First-principles data

TaTiCN (P31m, trigonal), constrained to the VTaCN lattice
functional: r²SCAN
calculated band gap: 0.00 eV

CuLi5O2Te (P4/mmm, tetragonal)
functional: GW (G₀W₀@HSE06)
calculated band gap: 3.04 eV

TiRuAl2 (F-43m), at 12 GPa
functional: HSE06
calculated band gap: 1.03 eV

NiV (P21/m, monoclinic), +1.6% axial strain along [010] at fixed cross-section
functional: HSE06
calculated band gap: 0.00 eV

TiRh4 (I4/m)
functional: HSEsol
calculated band gap: 0.00 eV

TiLi2K2Te4 (C222, orthorhombic)
functional: DD-RSH-CAM
calculated band gap: 2.44 eV

Zn3La (P63/mmc, hexagonal)
functional: HISS
calculated band gap: 0.00 eV

AlGa2As3 (Cmc21, orthorhombic)
functional: PBEsol
calculated band gap: 0.95 eV

CdSe (R-3m, rhombohedral)
functional: BEEF-vdW
remark: doubtful: it relaxed to a cell whose proportions differ from the given one's by over 8%
calculated band gap: 0.72 eV
expt.: CdSe (P63mc): band gap 1.8 eV (0 K)

CdGeN2 (I-42d, tetragonal)
functional: HSE06
calculated band gap: 2.04 eV

Au2Ni3Y (P6/mmm, hexagonal), constrained to the YNi3Cu2 lattice
functional: HSE06
calculated band gap: 0.00 eV

ZnCdSe2 (R3m, rhombohedral), under biaxial strain of +2% in the (0001) plane
functional: HSE06
calculated band gap: 1.68 eV
expt.: unstrained ZnCdSe2 (alloy, F-43m): band gap 2.1 eV (experimental value quoted from Adachi's 2009 compilation)

CaEu2La3Zn3In3 (Imm2)
functional: PBEsol
calculated band gap: 0.00 eV

PdNbTiHf (P4mm, tetragonal)
functional: HSE06
calculated band gap: 0.00 eV

Mo3NbTa2 (R-3m, rhombohedral)
functional: LDA
calculated band gap: 0.00 eV

Ca2NI (P63/mmc), at 1 GPa
functional: PBEsol
calculated band gap: 2.19 eV

ZrBaN2 (R-3m, rhombohedral)
functional: r2SCAN+rVV10
calculated band gap: 0.00 eV
expt.: ZrBaN2 (P4/nmm): band gap 1.97 eV (polycrystal, optical absorption edge)

Ti3ZrTe8 (R-3m, rhombohedral), uniaxial strain ∥ [1-100]: -1.5%
functional: HSE06+D3(BJ)
calculated band gap: 0.00 eV

Zn2CdMgSe4 (I-42m, tetragonal)
functional: WC
calculated band gap: 1.18 eV

BaSiF6 (R-3m, rhombohedral), uniaxial strain ∥ [0001]: +2%
functional: HSE06
calculated band gap: 9.93 eV

WRuIrCu (Pmmm)
functional: mBEEF
calculated band gap: 0.00 eV

Ag3SbS2Te2 (C2, monoclinic)
functional: r2SCAN+SOC
calculated band gap: 0.19 eV

In3AlP3As (Amm2), +1.2% biaxial strain in the (010) plane
functional: DD-RSH-CAM
calculated band gap: 1.50 eV

PbTlTeBr (R3m, rhombohedral), constrained to the TlPbTeCl lattice
functional: DSH
calculated band gap: 1.29 eV

stannite-type SnZnAg2S4, under biaxial strain of +1% in the (001) plane
functional: evGW@r2SCAN
calculated band gap: 1.39 eV

RuTiWV (F-43m, cubic)
functional: r²SCAN
calculated band gap: 0.00 eV

cubic perovskite PbMoO3 (Pm-3m)
functional: HSE06
calculated band gap: 0.00 eV

Ru4NiPt3P4 (P-43m)
functional: r²SCAN
calculated band gap: 0.00 eV

chalcopyrite MgGeSb2
functional: HSE06
calculated band gap: 0.94 eV

Hg4SiGe3 (R3m, rhombohedral)
functional: HSE06
calculated band gap: 0.00 eV

chalcopyrite InAuTe2
functional: HSE06
calculated band gap: 0.00 eV

BeMgH2F2 (C2, monoclinic)
functional: r2SCAN0
calculated band gap: 7.91 eV